Calculated properties

Crystal; Symmetry; System; expt.; Theory; Remark; Result
La₃Pd; #62; (1 0 0) face, 10.8 Å film; -; HISS; -; work function 2.92 eV
Sr₉In₃O₂; #147; gallium substitutional on indium (site 1 of 2), 1 in 9; -; r2SCAN+SOC; -; density of states within about 0.4 eV of the Fermi level 0.772 states/eV per atom
double perovskite Ba₂CdTeO₆; -; -; Ba2CdTeO6 (I4/m): band gap = 3.3 eV (powder, diffuse reflectance); r2SCAN; -; "calculated widest gap near the Fermi level 1.858 eV; calculated gap between filled and empty levels 1.858 eV"
Sr₄Bi₂O; #139; -; -; MACE-MPA-0 (machine-learned potential); -; volume 32.0 Å³ per atom
CaAg₂In; #194; (10-10) face, 8.2 Å film; -; r2SCAN; -; surface energy 0.97 J/m²
Nb₅Al; #12; -; -; mBEEF; -; density of states within about 0.4 eV of the Fermi level 0.921 states/eV per atom
Al₅InGa₂Te₄Se₄; #6; -; -; PET-MAD-S 1.6+D3(BJ) (machine-learned potential); -; volume 28.2 Å³ per atom
beta-gallium sesquioxide; #12; tantalum substitutional on gallium (4-fold site), 1 in 16; -; r2SCAN+D3(BJ)-ATM; doubtful: the moment doesn't fit the electron count, so bands are partly filled on this k-mesh; "net spin moment of the cell 0.895 μB; largest spin moment on one atom 0.377 μB"